Within G0W0+BSE, MgZn3Se4 (space group P-43m) is found to have a refractive index at 589 nm with excitons of 2.653.
Within G0W0+BSE, okayamalite (Ca2B2SiO7) (+2% uniaxial strain along [100], other dimensions held) is found to have a refractive index at 589 nm with excitons of 1.759.
LiNbO3-type ZnGeO3 (at 3 GPa) was studied in HSE06+BSE, where its refractive index at 589 nm with excitons equals 2.036.
Within HSE06+BSE, Rb2MgCl2Br2 (space group I4/mmm) is found to have a refractive index at 589 nm with excitons of 1.856.
BaLi2GeS4 (space group I-42m) was studied in HSE06+BSE, where its refractive index at 589 nm with excitons equals 2.363.
Within HSE06+BSE, Li3GaH6 (space group C2/m) is found to have a refractive index at 589 nm with excitons of 2.362.
As2O5 (space group C2/c) was studied in HSE06+BSE, where its refractive index at 589 nm with excitons equals 2.025.
Within HSE06+BSE, Ba2La2O5 (space group P4/mmm) is found to have a refractive index at 589 nm with excitons of 2.095.
MgSi2O5 (space group Cmcm) (on the lattice of MgTi2O5) was studied in HSE06+BSE, where its refractive index at 589 nm with excitons equals 1.885.
Within HSE06+BSE, α-Ga2O3 (space group R-3c) (+1.5% shear strain between [0001] and [11-20]) is found to have a refractive index at 589 nm with excitons of 2.088. Experiment gives Ga2O3 (R-3c) a refractive index of 2.01 (film, 269 nm, at 633 nm, spectroscopic ellipsometry).
Within HSE06+BSE, La2S2HF (space group P-6m2) is found to have a refractive index at 589 nm with excitons of 2.667.
Sr2HfSnO6 (space group C2/m) (at 10 GPa) was studied in HSE06+BSE, where its refractive index at 589 nm with excitons equals 2.015.
Within HSE06+BSE, ZrO2 (space group Pbcn) is found to have a refractive index at 589 nm with excitons of 2.265. In the lab, ZrO2 (phase not stated) shows a refractive index of 2.1 (at 633 nm).
Within HSE06+BSE, KBiSn2O6 (space group R3) is found to have a refractive index at 589 nm with excitons of 2.333.
Within G0W0+BSE, rock-salt ZnO (space group Fm-3m) is found to have a refractive index at 589 nm with excitons of 2.161. Experiment gives ZnO (wurtzite, P63mc) a refractive index of 2.008 (one of two listed values).
Within HSE06+BSE, La3YLu2O9 (space group P3m1) (-1% biaxial strain in the (10-10) plane) is found to have a refractive index at 589 nm with excitons of 2.153.
Within HSE06+BSE, rhombohedral LaAlO3 (space group R-3c) (+1.2% shear strain between [1-100] and [11-20]) is found to have a refractive index at 589 nm with excitons of 2.147. Experimentally, unstrained LaAlO3 (R-3c) has a refractive index of 2 (single crystal, at 611 nm).
Within HSE06+BSE, Ba3PbO4 (space group Cmmm) is found to have a refractive index at 589 nm with excitons of 2.462.
Within HSE06+BSE, NaAlSe2 (space group I-42d) is found to have a refractive index at 589 nm with excitons of 2.444.
Li2MgBr4 (space group Cmmm) was studied in HSE06+BSE, where its refractive index at 589 nm with excitons equals 2.027.
Within HSE06+BSE, Sr2GeO4 (space group Fddd) is found to have a refractive index at 589 nm with excitons of 1.863.
PbH3Br (space group Cmc21) (at 5 GPa) was studied in HSE06+BSE, where its refractive index at 589 nm with excitons equals 2.490.
Within HSE06+BSE, SiO2 (space group Pnma) is found to have a refractive index at 589 nm with excitons of 1.771. Measurements on SiO2 (amorphous, fused silica) find a refractive index of 1.55 (at 200 nm).
MgGaAlS3Se (space group Cm) was studied in HSE06+BSE, where its refractive index at 589 nm with excitons equals 2.489.